Au1 Ni1 [#129], 6 GPa by WC → magnetic moment 0.2 μB per atom
Sr5Se2S2Te [Cm] by r²SCAN → average distance between Se and its 6 nearest neighbours 3.145 Å, average distance between S and its 6 nearest neighbours 3.094 Å
Lu2AsBi [R-3m] by r²SCAN → mass per unit volume 10.09 g/cm³, mean distance to the closest neighbouring atom 2.921 Å, lattice constant a 4.167 Å, cell length c 20.81 Å, average nearest-neighbor distance at the 6-coordinate Lu site 2.969 Å
Cd2 Mg1 S3 [#164], (0001) biaxial strain, ε<sub>∥</sub> = -1.5%, ε<sub>⊥</sub> = 0 by r2SCANh → calculated lowest direct band-gap energy E<sub>dir</sub> 2.630 eV
Cl6 Cs2 Mg1 Pb1 [#225] by PET-MAD-S 1.6 (machine-learned potential) → Hill-averaged shear modulus G<sub>H</sub> 14.69 GPa, VRH-averaged elastic modulus E 37.81 GPa, second-order elastic constant C<sub>11</sub> 58.49 GPa, second-order elastic constant C<sub>12</sub> 15.21 GPa, second-order elastic constant C<sub>44</sub> 11.28 GPa, isotropic Poisson ratio (VRH) 0.287
Ti3ZnN [Pm-3m] by HSE → atomic volume 14 Å³/atom
C1 N3 Zr4 [#10] by MACE-MPA-0 (machine-learned potential) (remark: without LO-TO splitting) → maximum zone-center phonon frequency (no LO-TO splitting) 627 cm^-1
Au2 Ca1 In1 [#123] by MS2 → formation enthalpy -0.5 eV atom⁻¹
Al3 Mo1 [#194] by PET-OMat-S (machine-learned potential) → atomic volume 15 Å³/atom [lab value: Al3 Mo1 (Cm): volume 15.11 Å³/atom (diffraction)]
Cd1 Cs1 I6 Sc1 [#149] by GW (G0W0@r2SCAN) → calculated band-gap energy 4.4 eV
Hf1 Si1 Zr1 [#194] by HSE → second-order elastic constant C<sub>33</sub> 242.0 GPa, second-order elastic constant C<sub>44</sub> 79.00 GPa, isotropic Poisson ratio (VRH) 0.262, v<sub>L</sub> (polycrystal) 5.191 km/s, speed of sound (shear waves, polycrystal) 2.946 km/s, Debye characteristic temperature from elastic data 368.8 K
C2 Sb1 Si1 Ta4 [#187] by SevenNet-l3i5 (machine-learned potential) → lowest zone-centre optic mode frequency (negative when imaginary) 49.98 cm^-1
TaNbWSi6 [P2] by r²SCAN → calculated band-gap energy 0.0 eV
Pt9Al2Ga [P-3m1] by HISS → calculated band-gap energy 0.0 eV
Nb7 V1 [#139] by OFR2 → calculated band-gap energy 0.0 eV
Cd4 Hg1 Se2 Te3 [#44] by PET-OMat-S (machine-learned potential) → atomic volume 34 Å³/atom